Simulation summary

[HSE06+D3] C18H15NO2 [P21], at 1.5 GPa: calculated minimum direct energy gap = 4.358 eV, hole effective mass m_h* harmonically averaged over directions = 3.006 m0
[HSE06 hybrid DFT] Pb2CuLiCl6 [#146]: calculated minimum direct energy gap = 3.921 eV, 50th-percentile optical transition energy = 8.063 eV
[HSE06+D3] C7H8O2Te [#2], under uniaxial strain of +1.5% in the [010] direction, other dimensions fixed (remark: doubtful: a control may not isolate what it is meant to, or may not be quite as described): calculated minimum direct energy gap = 3.026 eV, strain energy per atom = 0.012 meV atom⁻¹, uniaxial normal stress (compression negative) = 0.305 GPa
[OFR2] cubic CdSe [#216], +1.5% [111] uniaxial strain: calculated minimum direct energy gap = 0.703 eV [experiment: unstrained CdSe (zincblende, F-43m): band gap 1.7 eV (300 K)]
[r2SCAN meta-GGA] Al4BaO7 [#15], +1.2% [001] uniaxial strain: calculated minimum direct energy gap = 4.410 eV
[M06-HF] PtBaO3 [#182]: calculated minimum direct energy gap = 10.50 eV
[DD-r2SCANH] La2AgAuO4 [P-1], -1% uniaxial strain along [010]: calculated minimum direct energy gap = 3.336 eV
[HSE06@PBE] ordered Sn0.625Ge0.375O [#99], P4mm ordering, 33% unlike pairs: calculated minimum direct energy gap = 1.316 eV
[HSE12s] ordered Ta1.5Nb0.5SnO6 [#1]: calculated minimum direct energy gap = 2.825 eV
[DD-PBE0] SOI2 [#14], under 1 GPa: calculated minimum direct energy gap = 1.872 eV
[MS2] Ga4C2SSe [I-4]: calculated minimum direct energy gap = 1.667 eV
[M11] LiCuGa2Se2S2 [C2]: calculated minimum direct energy gap = 7.224 eV
[DFT (PBEsol)] ordered W0.5Mo0.5S2, sheet: calculated minimum direct energy gap = 1.845 eV
[HSE06 hybrid DFT] Al2Ga4InSb7 [#160], (0001) in-plane biaxial strain of -4.5%: calculated minimum direct energy gap = 0.670 eV
[HSE06+D3(BJ)] C24H15F6O8PS8 [#2]: calculated minimum direct energy gap = 0.264 eV
[TASK] CdMg2Br6 [#12]: calculated minimum direct energy gap = 5.261 eV
[DFT (PBEsol)] Al5Ga2P4As3 [#160]: calculated minimum direct energy gap = 1.560 eV
[r2SCAN+D3(BJ)] C3H7PO2 [#2]: calculated minimum direct energy gap = 4.595 eV
[HSE06@PBE] Li2HCl [#166], (0001) in-plane biaxial strain of +2%: calculated minimum direct energy gap = 5.029 eV
[HSE06 hybrid DFT] NbLa2LiO6 [#14], under uniaxial strain of +1% in the [001] direction, other dimensions fixed: calculated minimum direct energy gap = 5.160 eV
[DFT-LDA] Bi4Pt4Ti3 [#121], (100) in-plane biaxial strain of +1%: calculated minimum direct energy gap = 0.772 eV
[HSE06 hybrid DFT] SnTe [#216]: calculated minimum direct energy gap = 1.135 eV [experiment: SnTe (rock salt, Fm-3m): band gap 0.18 eV]
[HSE03] stannite-type SnZnCu2S4, +2.25% [110] uniaxial strain: calculated minimum direct energy gap = 1.022 eV
[B3LYP] CuAgSb2Se4 [Pmn21]: calculated minimum direct energy gap = 1.627 eV
[HSE06 hybrid DFT] SrZrF6 [Fm-3m], on the lattice of SrTiF6: calculated minimum direct energy gap = 9.612 eV
[B3LYP] GaSrBO4 [#62]: calculated minimum direct energy gap = 5.879 eV
[DFT-LDA] C10H10Cl4N2Pt [#12], under 1.5 GPa: calculated minimum direct energy gap = 0.775 eV
[r2SCAN+D3(BJ)] C20H14F4O4 [#2]: calculated minimum direct energy gap = 2.614 eV
[HSE06+D3] HfS3 [#11], +3% [100] uniaxial strain: calculated minimum direct energy gap = 1.941 eV, hole effective mass m_h* harmonically averaged over directions = 0.682 m0, strain energy per atom = 5.398 meV atom⁻¹, uniaxial normal stress (compression negative) = 2.791 GPa [experiment: HfS3 (monoclinic ZrSe3-type, P21/m): smallest direct gap 2.3 eV (nanostructure, UV-vis-NIR absorption)]
[MN15] C2N2O6S2 [C2/c]: calculated minimum direct energy gap = 7.468 eV
[r2SCAN+rVV10] C5H12Cl2N2Pd [#19]: calculated minimum direct energy gap = 2.466 eV
[DD-r2SCANH] C10H16N2O3Se4 [#15], lattice parameters set to C10H16N2O3S4 values: calculated minimum direct energy gap = 4.392 eV